Computed values

* orthorhombic PdNiSi₂ [Pmn2₁, No. 31]: PBEsol cell volume per atom 13 Å³/atom
* HfZrCN [P3m1]: PET-MAD-S 1.6 (machine-learned potential) cell volume per atom 12 Å³/atom
* orthorhombic TaIrSi₂ [Pmn2₁, No. 31]: PBE cell volume per atom 14 Å³/atom
* trigonal Au₄CuAgSn₆ [P3m1, No. 156]: r2SCAN cell volume per atom 22 Å³/atom
* TaNbCN [P3m1]: PBE cell volume per atom 11 Å³/atom
* baddeleyite-type NbNO: PBEsol cell volume per atom 11 Å³/atom; vs measured: volume 10.65 Å³/atom (diffraction)
* Sc2AlN3 [Cmcm]: PET-OMat-S (machine-learned potential) cell volume per atom 11 Å³/atom
* orthorhombic MgCdZn₂O₄ [Amm2, No. 38]: SevenNet-l3i5 (machine-learned potential) cell volume per atom 14 Å³/atom
* cubic BaSrZrSnO₆ [F-43m, No. 216]: rigid-ion Morse (force field) cell volume per atom 14 Å³/atom
* rocksalt MgS [Fm-3m, No. 225]: PBE+D3(BJ) cell volume per atom 17 Å³/atom; vs measured: volume 17.61 Å³/atom (diffraction)
* monoclinic CsRbTeSe₄ [Cm, No. 8]: SevenNet-0 (machine-learned potential) (remark: doubtful: it relaxed to a cell whose proportions differ from the given one's by over 8%) cell volume per atom 37 Å³/atom
* CuO [P42/mmc]: PW91 cell volume per atom 11 Å³/atom; vs measured: CuO (C2/c): volume 10.13 Å³/atom (diffraction)
* orthorhombic Hf₂TiVO₈ [C222, No. 21]: PET-OMat-S (machine-learned potential) cell volume per atom 13 Å³/atom
* monoclinic CaCd₂Sb₂ [C2/m, No. 12]: PBE cell volume per atom 29 Å³/atom; vs measured: CaCd2Sb2 (P-3m1): volume 28.44 Å³/atom (diffraction)
* monoclinic CoNiAg₂Cu₄ [Pm, No. 6]: EAM (force field) cell volume per atom 13 Å³/atom
* cubic Al₄AsP₃ [P-43m, No. 215]: PET-OMat-S (machine-learned potential) cell volume per atom 22 Å³/atom
* SnHf2GeO8 [P2]: r2SCAN cell volume per atom 11 Å³/atom
* α-GeSe [Pnma, No. 62]: LDA cell volume per atom 21 Å³/atom; vs measured: volume 22.91 Å³/atom (diffraction)
* tetragonal CaMnBi₂ [P4/nmm, No. 129]: PET-OMat-S (machine-learned potential) (remark: not the ground state) cell volume per atom 28 Å³/atom; vs measured: volume 28.05 Å³/atom (diffraction)
* orthorhombic CaMg₃CdO₅ [Imm2, No. 44]: MACE-MPA-0 (machine-learned potential) cell volume per atom 11 Å³/atom
* B2SbAs [P-4m2]: PBEsol cell volume per atom 16 Å³/atom
* monoclinic Zn₃Al₂N₄ [C2/c, No. 15]: PET-OMAD-S+D3(BJ) (machine-learned potential) cell volume per atom 14 Å³/atom
* orthorhombic Nb₂S₅ [Pmmn, No. 59]: r2SCAN+rVV10 cell volume per atom 28 Å³/atom
* Sc2TaNbN4 [P-6m2]: PET-MAD-S 1.6 (machine-learned potential) cell volume per atom 11 Å³/atom